EAM (force field) run on Fe3Au5 in P2/m finished: B0 = 165 GPa
PET-MAD-S 1.6 (machine-learned potential) run on PdPt₃Ge₂Si₂ in Pm, no. 6 finished: B0 = 148 GPa
PET-MAD-S 1.6 (machine-learned potential) run on VNbN₂ in P6̄, no. 174 finished: B0 = 293 GPa
MACE-MPA-0 (machine-learned potential) run on VTa₄ in Fmmm, no. 69 finished: B0 = 195 GPa
WC run on zinc-blende SiGe in F-43m finished: B0 = 82 GPa
DFT-PBE run on B2 RuAl in Pm3̄m, no. 221 finished: B0 = 204 GPa [experiment: bulk modulus = 208 GPa (polycrystal, experimental column of Table 8)]
MACE-MPA-0 (machine-learned potential) run on TiAl2GaO6 in R3 finished: B0 = 201 GPa
PET-OMat-S (machine-learned potential) run on Be₂CaCS in P3m1, no. 156 finished: B0 = 93 GPa
PET-OMAD-S+D3(BJ) (machine-learned potential) run on YScCl6 in R3 finished: B0 = 15 GPa
MEAM (force field) run on PdCo₆ in C2/m, no. 12 finished: B0 = 235 GPa
DFT (LDA) run on GaB₃Sb₄ in P4̄3m, no. 215 finished: B0 = 91 GPa
SevenNet-0+D3(BJ) (machine-learned potential) run on WMoS2Se2 in P-6m2 finished: B0 = 59 GPa
SevenNet-0 (machine-learned potential) run on ordered NiGe₀.₅Si₀.₅ in Pmc2₁, no. 26 finished: B0 = 148 GPa
PET-OMAD-S+D3(BJ) (machine-learned potential) run on ordered Zn₀.₅Cd₀.₅S in P4̄m2, no. 115 finished: B0 = 73 GPa
SevenNet-l3i5 (machine-learned potential) run on inverse perovskite InSc₃C finished: B0 = 88 GPa
DFT-r2SCAN run on AlSb in F-43m finished: B0 = 56 GPa [experiment: bulk modulus = 58 GPa (zincblende)]
MACE-MPA-0 (machine-learned potential) run on ordered HfSnSe₀.₅S₃.₅ in P1, no. 1 finished: B0 = 68 GPa
DFT-PBEsol run on Ga₂AlInAs₂BiSb in Pm, no. 6 finished: B0 = 54 GPa
DFT-PBEsol run on In2GaAsSb2 in P3m1 finished: B0 = 49 GPa
PET-OMat-S (machine-learned potential) run on TiNbRu2 in P4/mmm finished: B0 = 217 GPa
RPBE run on ordered K₀.₅Na₀.₅SbO₃ in R3, no. 146 finished: B0 = 33 GPa
GFN1-xTB (tight binding) run on SiC₃ in P4̄m2, no. 115 finished: B0 = 314 GPa
DFT-PBE run on SnNiRuSi in Pmn2₁, no. 31 finished: B0 = 140 GPa
MACE-MPA-0 (machine-learned potential) run on Ta₅Sc₅Ge₆ in Pm, no. 6 finished: B0 = 130 GPa